Simulation summary

CdZnSn$_{2}$O$_{6}$ (R3) by SevenNet-0 (machine-learned potential) → formation energy per atom -1.5 eV/atom
scandium aluminate (C2/m) by SevenNet-0 (machine-learned potential) → formation energy per atom -3.2 eV/atom
FeIn$_{2}$O$_{4}$ (Fd$\bar{3}$m) by PBE (remark: doubtful: it includes the strain energy of another functional's geometry) → formation energy per atom -1.4 eV/atom
Mn$_{3}$Co$_{3}$Sn$_{2}$ (Amm2) by MACE-MPA-0 (machine-learned potential) → formation energy per atom 0.1 eV/atom
Cs2InBiBr6 (Fm-3m) by PET-OMat-S (machine-learned potential) → formation energy per atom -1.3 eV/atom
Al$_{4}$N$_{3}$As (Amm2) by TPSS (remark: doubtful: it includes the strain energy of another functional's geometry) → formation energy per atom -0.8 eV/atom
LiCa$_{2}$Ag$_{3}$ (P$\bar{3}$m1) by PET-OMat-S (machine-learned potential) → formation energy per atom -0.3 eV/atom
Fe3Ni2 (C2/m) by r²SCAN+rVV10 (remark: doubtful: it includes the strain energy of another functional's geometry) → formation energy per atom 0.0 eV/atom
CdHg3I8 (Pmm2) by revPBE+D3 (remark: doubtful: it includes the strain energy of another functional's geometry) → formation energy per atom -0.6 eV/atom
ZnBi$_{2}$Te$_{4}$ (R$\bar{3}$m) by MACE-MPA-0 (machine-learned potential) (remark: doubtful: it includes the strain energy of another functional's geometry) → formation energy per atom -0.3 eV/atom
Ru$_{2}$IrNiSi$_{8}$ (P2/m) by r2SCAN → formation energy per atom -0.4 eV/atom
Mg$_{6}$S$_{4}$TeSe (P3) by PET-MAD-S 1.6 (machine-learned potential) → formation energy per atom -1.5 eV/atom
SrCd (Pm$\bar{3}$m) by WC (remark: doubtful: it includes the strain energy of another functional's geometry) → formation energy per atom -0.3 eV/atom
Cr$_{2}$AsPS$_{8}$, two-dimensional crystal by LAK (remark: doubtful: it includes the strain energy of another functional's geometry) → formation energy per atom -0.5 eV/atom
ferroelectric lithium tantalate (R3c) by PBE → formation energy per atom -2.7 eV/atom [measured: formation enthalpy -1419.2 kJ/mol (hexagonal, 298 K)]
HfZrTi$_{2}$VN$_{5}$ (Imm2) by vdW-DF-cx (remark: doubtful: it includes the strain energy of another functional's geometry) → formation energy per atom -1.8 eV/atom
zinc-blende gallium phosphide by LDA → formation energy per atom -0.4 eV/atom [measured: formation enthalpy -24.9 kcal/mol (sphalerite, 298 K, from cell with black phosphorus, emf)]
TaWMo$_{2}$Si$_{8}$ (Cmm2) by revPBE (remark: doubtful: it includes the strain energy of another functional's geometry) → formation energy per atom -0.4 eV/atom
ordered Hf$_{0.375}$Ti$_{0.625}$Si (Pm) by SevenNet-l3i5 (machine-learned potential) → formation energy per atom -0.8 eV/atom
lithium trisulfide (Cmc2$_{1}$) by PBEsol → formation energy per atom -0.7 eV/atom
ordered Sn$_{0.125}$Si$_{0.875}$ (P$\bar{4}$3m) by PBEsol → formation energy per atom 0.1 eV/atom
In$_{2}$GaAl$_{2}$As$_{5}$ (R3m) by MACE-MPA-0 (machine-learned potential) → formation energy per atom -0.3 eV/atom
L10 NiFe by LDA (remark: doubtful: it includes the strain energy of another functional's geometry) → formation energy per atom 0.0 eV/atom
Ti4PdPt3Sn3Si (R3m) by rVV10 (remark: doubtful: it includes the strain energy of another functional's geometry) → formation energy per atom -0.7 eV/atom
CoPtNi (P2/m) by PET-OMat-S (machine-learned potential) → formation energy per atom -0.1 eV/atom
Ga4AsP3 (P-43m) by PBE → formation energy per atom -0.4 eV/atom
In6SbAs5 (P31m) by MACE-MPA-0 (machine-learned potential) → formation energy per atom -0.2 eV/atom
lead(II) oxide (Pmn2$_{1}$), two-dimensional crystal, 1-layer-thick film by r²SCAN+rVV10 (remark: doubtful: it includes the strain energy of another functional's geometry) → formation energy per atom -1.2 eV/atom
niobium arsenide (I4$_{1}$md) by SCAN (remark: doubtful: it includes the strain energy of another functional's geometry) → formation energy per atom -0.8 eV/atom
TlGaSeTe (Fmmm) by r2SCAN (remark: doubtful: it includes the strain energy of another functional's geometry) → formation energy per atom -0.5 eV/atom
ordered Si$_{0.5}$Ge$_{0.5}$ (Pmna) by PBE → formation energy per atom 0.0 eV/atom
Ni$_{2}$CuAl (Pmm2) by PET-OMat-S (machine-learned potential) → formation energy per atom -0.3 eV/atom [measured: Ni2CuAl (alloy, Pm-3m): formation enthalpy -155.6 kJ/mol, or -0.4032 eV/atom (high-temperature direct reaction calorimetry)]